Crystal	Space group	Case	Functional	Result	experiment
Rb$_2$CoS$_3$	C2/m, No. 12	compare: mixture	RPBE	volume calculated with the RPBE functional 33.39 Å³ per atom; E$_{form}$ (GGA-RPBE) -0.677 eV atom⁻¹; largest atomic magnetic moment calculated with the RPBE functional 2.15 μB	-
Hg$_6$B$_8$O$_{15}$	P2/c, No. 13	compare: mixture	RPBE	volume calculated with the RPBE functional 21.93 Å³ per atom; E$_{form}$ (GGA-RPBE) -1.611 eV atom⁻¹	-
CoB	Pnma, No. 62	compare: elements	RPBE	volume calculated with the RPBE functional 7.89 Å³ per atom; E$_{form}$ (GGA-RPBE) -0.363 eV atom⁻¹	volume 7.86 Å³/atom (diffraction)
Li$_2$Mg$_5$Ni$_3$O$_{10}$	P$\bar{1}$, No. 2	compare: mixture	RPBE	volume calculated with the RPBE functional 9.53 Å³ per atom; E$_{form}$ (GGA-RPBE) -1.745 eV atom⁻¹; largest atomic magnetic moment calculated with the RPBE functional 1.08 μB	-